{"compound": "barium molybdenum oxide (BaMoO3)", "space_group": "#123", "method": "r2SCAN+U", "transport spin polarization for the optimal current direction [%]": 0.0, "largest altermagnetic band splitting [eV]": 0.00, "average altermagnetic (AM) splitting of opposite-spin bands [eV]": 0.000}
{"compound": "magnesium nickel nitride (MgNi3N)", "space_group": "#221", "method": "r2SCAN meta-GGA", "mass per unit volume [g/cm³]": 6.61, "energy above the lowest-energy combination of other phases [meV/atom]": 107, "cohesion energy [eV atom⁻¹]": 4.29, "DOS at EF [per eV per atom]": 0.58}
{"compound": "hafnium cobalt boride (Hf3CoB2)", "space_group": "#38", "method": "r2SCAN meta-GGA", "magnetization M [Bohr magnetons per atom]": 0.00}
{"compound": "potassium iron oxide (KFeO2)", "space_group": "#152", "method": "r2SCAN+U", "ΔHf [eV atom⁻¹]": -1.76, "experiment": "KFeO2 (Pbca): formation enthalpy -691 kJ/mol (298 K, thermochemical tables)"}